Q: What does DFT-LDA give for Cd3In4 (R-3m, no. 166) (at 4.5 GPa)?
A: The volume per atom is 21.6 Å3/atom.

Task: estimate the PET-OMat-S (machine-learned potential) result for Ga2InBAs4 (R3m, no. 160) (remark: without LO-TO splitting).
Answer: highest-frequency Γ mode without LO–TO splitting 598 1/cm

Q: What does optB88-vdW give for mercuric bromide (Cmc2_1, no. 36) (at 3 GPa)?
A: The volume per atom is 26.3 Å3/atom.
Experiment gives HgBr2 (Cmc21) at ambient pressure a volume of 32.73 Å³/atom (diffraction).

Task: estimate the r²SCAN result for DyCsO2 (R-3m, no. 166) (on the lattice of RbDyO2).
Answer: net magnetic moment μ 1.25 μB per atom

Task: estimate the r²SCAN result for Hg3MgS2Se2 (Fmm2, no. 42).
Answer: calculated band gap 0.48 eV

Task: estimate the DFT-LDA result for SrFeCr2O8 (P-3m1) (-2% uniaxial strain along [11-20]).
Answer: net magnetic moment μ 0.33 μB per atom

Q: What does optPBE-vdW give for Mo2WCrC2N2 (P-3m1, no. 164)?
A: The E_f is -0.31 eV atom⁻¹.

Q: What does PET-OMat-S (machine-learned potential) give for Ga8CoLa2 (P4/mmm, no. 123) (+2% uniaxial strain along [100])?
A: The volume per atom is 20.4 Å3/atom.